Ir4MgZnAl2 (space group I4/mmm) by PBEsol → DOS near EF (about ±0.4 eV) 0.382 states/eV per atom, G_Hill 120.5 GPa, aggregate Young's modulus Y (VRH) 306.7 GPa, highest Γ-point phonon frequency of the simulation cell 381.9 cm^-1, ΔH_mix relative to Ir2ZnAl (P4/mmm) and Ir2MgAl (P4/mmm) -5.554 meV atom⁻¹, Poisson's ratio νH in the Hill approximation 0.273
BeZnTe2 (space group I-42d), (110) surface, 8.3 Å film by WC (remark: doubtful: it includes the strain energy of another functional's geometry) → surface energy γ 0.5 J/m^2
NbAu2 (space group P6/mmm) by GAM → DOS near EF (about ±0.4 eV) 0.402 states/eV per atom
UPb2TeO8 (space group P21/c) by PBEsol → volume per atom 15 A^3/atom [experiment: volume = 14.77 Å³/atom (296 K, diffraction)]
BeAg2SiSe4 (space group I-4) by PBEsol → unit cell dimension a 5.802 angstrom, c 10.35 angstrom, D_calc 5.422 g cm⁻³, average nearest-neighbor distance 2.333 angstrom, mean separation ⟨d⟩ between silver and its 4 closest neighbors 2.606 angstrom
MoCuAl4 (space group P4/mmm), Cr(Mo), 1 of 4 replaced by PBEsol+DMFT → maximum PM-phase persistent d-shell moment 3.436 μ_B, maximum equal-time d-shell moment 3.687 μ_B
Sn2HfF8, neutral Vac(Sn) in a sheet, pure-element reservoirs, 33-atom supercell by r2SCAN+D3(BJ) → formation energy E_f 2.5 eV
PtNi2Cu3 (space group Cm), (010) surface, 7.8 Å film by r2SCAN → net magnetic moment μ 0.2 μB/atom
KTaO3 (potassium tantalate) (space group C2/m) by HSE06 → theoretical largest gap near EF 5.729 eV, theoretical gap between the highest occupied and lowest unoccupied levels 5.729 eV [experiment: KTaO3 (perovskite): band gap = 3.5 eV (indirect)]
HfRh4Ga3 (space group P4/mmm), Zn(Ga) (site 2 of 3), 1 of 12 replaced by r2SCAN+SOC → DOS near EF (about ±0.4 eV) 0.326 states/eV per atom
Al4NAsBiSb (space group Pm) by r2SCAN → D_calc 4.578 g cm⁻³, average nearest-neighbor distance 2.291 angstrom, unit cell dimension a 7.395 angstrom, b-axis lattice constant 4.083 angstrom, c 13.20 angstrom, β angle of the conventional unit cell 106.2 degrees
Co2AgCu2 (space group P3m1), Zn(Co) (site 4 of 4), doped with 8.33% zinc by PBEsol → DOS near EF (about ±0.4 eV) 0.676 states/eV per atom, spin polarization near the Fermi level -46.82 %, net spin magnetic moment per cell 17.33 μ_B, maximum local spin moment 1.657 μ_B
AgHg2InS4(010) (space group Cm), 4.1 Å thick layer by LDA → IP 6.0 eV
HfAuAg (space group I4mm), neutral H(i), pure-element reservoirs, 27-atom supercell by HSE06 (remark: doubtful: it includes the strain energy of another functional's geometry) → formation energy E_f 0.0 eV
Zr2TiNb2N5 (space group I4mm), (110) surface, 4.4 Å film by HSE12s → DOS near EF (about ±0.2 eV) 0.429 states/eV per atom
Ti3Mo2Ni (space group P4/mmm) by PBEsol → DOS near EF (about ±0.4 eV) 1.066 states/eV per atom, G_Hill 37.43 GPa, aggregate Young's modulus Y (VRH) 105.0 GPa, C11 247.4 GPa, C12 162.9 GPa, C13 128.7 GPa
Sc6S5 (space group C2/m), (110) surface, 5.2 Å film by HISS (remark: doubtful: it includes the strain energy of another functional's geometry) → surface energy γ 1.1 J/m^2
Hf6N5(110) (space group C2/m), 13.7 Å thick layer by SOGGA → DOS near EF (about ±0.2 eV) 0.414 states/eV per atom
AgCuAl2Te4(100) (space group I-42m), 9.1 Å thick layer by HSE06 → theoretical Eg^dir 1.498 eV
YMn2Ge2 (space group I4/mmm), neutral Ge vacancy, 25-atom cell by HISS → DOS near EF (about ±0.4 eV) 0.271 states/eV per atom, spin polarization near the Fermi level -19.50 %, net spin magnetic moment per cell 42.11 μ_B, maximum local spin moment 4.318 μ_B
PbCd4Te5(100) (space group Imm2), 6.9 Å thick layer by HSE06 → theoretical band gap Eg 1.8 eV
NiAu3 (space group P4/mmm), (110) surface, 6.1 Å film by PBEsol → surface energy γ 1.5 J/m^2
SbAs3Se6 (space group Pmc2_1) by PET-OMat-S+D3(BJ) (machine-learned potential) → E_form -0.1 eV/atom
SiGe2 (space group C222_1) by GFN1-xTB (tight binding) → volume per atom 22 A^3/atom
PtNi3O6 (space group R3), Au(Ni) (site 3 of 3), 1 of 12 replaced by r2SCAN → net spin magnetic moment per cell 1 μ_B, maximum local spin moment 1.656 μ_B
Cs2ZnP2Se6 (space group P-1), Al substituting for Zn, 1 in 4 by DD-RSH-CAM (remark: doubtful) → theoretical largest gap near EF 1.763 eV
CaCu2GeSe4 (space group I-42m) by mTASK → theoretical band gap Eg 1.6 eV
Ba3NiO4 (space group R-3c), Cr(Ni), 1 of 4 replaced by WC → net spin magnetic moment per cell 8 μ_B, maximum local spin moment 2.072 μ_B
Hf5In3 (space group Cmmm), neutral Vac(In) (next to 8 Hf and 4 In), 32-atom supercell, In-rich conditions by PBEsol → formation energy E_f 2.1 eV
Sn5BiSe6 (space group C2/m), Al(Sn) (site 3 of 3), 1 of 20 replaced by r2SCAN+rVV10 (remark: doubtful: the cells may differ in a second way, such as a distortion that only some of them made, so their differences needn't come from the stated change) → DOS near EF (about ±0.4 eV) 0.224 states/eV per atom
HfZrSi4 (space group P-1) by rSCAN (remark: doubtful: it includes the strain energy of another functional's geometry) → E_form -0.6 eV/atom
Cs2Al2P2S(110) (space group C2/m), 11.2 Å thick layer by PBEsol → surface energy γ 0.4 J/m^2